Computed values

r2SCAN+D3(BJ) run on trigonal Sn3S2Se2Te2 in No. 164, ordered P3m1 structure with 17% unlike-atom pairs finished: density of states within about 0.4 eV of the Fermi energy = 0.229 states/eV per atom, relative energy taking the P3m1 atomic ordering with 33% unlike-species pairs as zero = -0.124 meV per atom
r²SCAN run on Cr2AlC MAX phase in No. 194 finished: heat of formation = -0.10 eV/atom
PET-OMat-S (machine-learned potential) run on Sn3Ge2C7 in P3m1 finished: heat of formation = 0.98 eV/atom
MACE-MPA-0 (machine-learned potential) run on Nb8Fe in Fmmm, at 4 GPa finished: volume per atom = 17.1 A^3/atom
HSE run on trigonal Cs3RbNa2BiAs in No. 156 finished: volume per atom = 43.6 A^3/atom
GGA-PBEsol run on hexagonal Ag2Ge3 in No. 194 finished: volume per atom = 19.5 A^3/atom
HSE run on tetragonal FeMoO4Cl in No. 129 finished: net spin moment = 0.00 Bohr magnetons per atom
HSE run on orthorhombic Cs2Li2NiPdSe4 in No. 25 finished: calculated Eg (direct) = 2.234 eV, hole effective mass (harmonic mean over directions) = 0.977 m_e
LDA run on tetragonal ScPd5As in No. 123 finished: volume per atom = 15.3 A^3/atom
AM05 run on InLiO2 in P63/mmc finished: calculated band gap = 1.88 eV; vs observed: InLiO2 (tetragonal, I41/amd): band gap = 4.0 eV (powder, UV-vis diffuse reflectance)
MACE-MPA-0 (machine-learned potential) run on rhombohedral Ga6O in No. 166 finished: wavenumber of the lowest-lying optical phonon at the Brillouin zone centre (negative if imaginary) = 63.57 cm-1
PET-OMat-S (machine-learned potential) run on orthorhombic FeCoPt in No. 62 finished: B0 = 205 GPa
PBEsol+DMFT run on ZrNiGe in P4/nmm, at 5 GPa finished: maximum long-time d-shell magnetic moment in the paramagnetic phase = 0.113 μB, maximum instantaneous local moment of a d shell = 1.003 μB, m*/m_band = 1.294
GGA-PBEsol run on tetragonal Fe5Pt2PdNi2 in No. 123, under biaxial strain of -1.2% in the (100) plane finished: volume per atom = 12.2 A^3/atom
GGA-PBEsol run on β-BeO, under biaxial strain of +2% in the (100) plane finished: volume per atom = 7.3 A^3/atom; vs observed: unstrained BeO (P42/mnm): volume = 6.97 Å³/atom (diffraction)
r²SCAN run on orthorhombic CrMn2AlB4 in No. 47 finished: calculated band gap = 0.00 eV
SevenNet-l3i5 (machine-learned potential) run on tetragonal SrAl2SnO6 in No. 123 finished: heat of formation = -2.25 eV/atom
GGA-PBEsol run on monoclinic Sn2SSeTe2 in No. 5, ordered C2 structure with 50% unlike-atom pairs finished: heat of formation = -0.18 eV/atom
OFR2 run on tetragonal Nb3MoCo2Cu2 in No. 99 (remark: doubtful: it includes the strain energy of another functional's geometry) finished: heat of formation = 0.12 eV/atom
GGA-PBEsol run on tetragonal RuPtAg2Al4 in No. 99 finished: calculated band gap = 0.00 eV
TASK run on Ba2PbTeO6 in C2/m finished: hole effective mass (harmonic mean over directions) = 0.846 m_e
r²SCAN run on Ag2NiGeSe4 in I-4, no spin finished: density of states within about 0.4 eV of the Fermi energy = 0.637 states/eV per atom
HSE run on orthorhombic ZnSiP2 in No. 33, uniaxial strain ∥ [100]: -1.5% finished: cell parameter a = 6.370 Å, lattice parameter b = 7.634 Å, unit cell dimension c = 6.219 Å, ρ = 3.413 g cm⁻³, mean nearest-neighbour distance = 2.265 Å, minimum first-shell distance around Si = 2.231 Å; vs observed: unstrained ZnSiP2 (I-42d): density = 3.39 g/cm³ (X-ray)
CHGNet 0.3.0 (machine-learned potential) run on tetragonal V5Pd in No. 123, under biaxial strain of +0.8% in the (001) plane finished: strain energy = 0.888 meV per atom, average in-plane stress (σxx + σyy)/2 (tensile > 0) = 1.244 GPa
LDA run on Ge2Mg2SeTe3 in P3m1 (remark: doubtful: it includes the strain energy of another functional's geometry) finished: heat of formation = -0.30 eV/atom
EAM (force field) run on Ag7Cu in C2/m finished: B0 = 110 GPa
BEEF-vdW run on rhombohedral Sc4AuAg2Al in No. 166 finished: volume per atom = 20.2 A^3/atom
GGA-PBEsol run on trigonal Cd4SeTe3 in No. 156 finished: volume per atom = 32.8 A^3/atom
PET-OMAD-S (machine-learned potential) run on orthorhombic LaInO3 in No. 62, under biaxial strain of +2.4% in the (001) plane finished: strain energy = 9.724 meV per atom, average in-plane stress (σxx + σyy)/2 (tensile > 0) = 4.233 GPa
r²SCAN run on orthorhombic CuHg2GaS4 in No. 42 finished: ρ = 6.222 g cm⁻³, mean nearest-neighbour distance = 2.372 Å
HSE run on cubic RaSrCaFeSe6 in No. 216 finished: density of states within about 0.2 eV of the Fermi energy = 0.470 states/eV per atom, electron spin polarization in an energy window around EF = 15.64 %, max. atomic spin moment ms = 3.539 μB
LDA run on monoclinic Ti2V6C4AsP3 in No. 8 finished: density of states within about 0.4 eV of the Fermi energy = 0.416 states/eV per atom